DFT results

Ba2MgMoO6 (Fm-3m), Sb substituting for Mg, 1 in 4 | BLYP | calculated width of the largest electronic gap close to EF: 1.873 eV | calculated energy gap between occupied and unoccupied states: 0.000 eV [measured: undoped Ba2MgMoO6 (Fm-3m): band gap 2.7 eV (powder, diffuse reflectance)]
LaAuO (R-3m), (11-20) surface, 10.1 Å film | r²SCAN | γ_surf: 0.74 J m⁻²
SnIn6 (10-10) surface (No. 148), 8.1 Å film | HSE06 | calculated energy band gap: 0.00 eV
B8 AlP, neutral P-on-Al antisite (P_Al), 72-atom cell | r²SCAN | average nearest-neighbor outward relaxation at the defect site: -0.045 Å | greatest distance moved by any host atom: 0.055 Å
ZnIr3Fe2 (101) surface (No. 123), 10.4 Å film | r²SCAN | density of states within about 0.2 eV of the Fermi energy: 0.940 states/eV per atom | spin polarisation near the Fermi level: 4.77 % | largest atomic spin magnetic moment: 3.127 μB
Al5Ni2TaTi2 (No. 127) | vdW-DF2 (remark: doubtful: it includes the strain energy of another functional's geometry) | formation energy per atom: -0.40 eV/atom
Sr2Zn4GeSi3 (P-4m2), neutral O interstitial, 30-atom cell, from the pure elements | HSE06 (remark: doubtful: it includes the strain energy of another functional's geometry) | defect formation energy: -3.01 eV
HgCu2GeSe3Te (No. 8), Si at the Ge position (Si_Ge), 1 in 4 | HSE06 | density of states within about 0.4 eV of the Fermi energy: 0.021 states/eV per atom
LaBiO3 (R-3), neutral Bi vacancy, 30-atom cell, from the pure elements | optB88-vdW (remark: doubtful: it includes the strain energy of another functional's geometry) | defect formation energy: 4.67 eV
TaS2 (No. 166) | r2SCAN+SOC | density of states within about 0.4 eV of the Fermi energy: 0.464 states/eV per atom
GaCu2AgS4 (No. 121), Si at the Ga position (Si_Ga), 1 in 4 | PET-MAD-S 1.6 (machine-learned potential) | energy of substitution: -0.37 eV
Cd8Sr12GeP15 (No. 8) | HSE06 (remark: doubtful) | largest atomic spin magnetic moment: 0.053 μB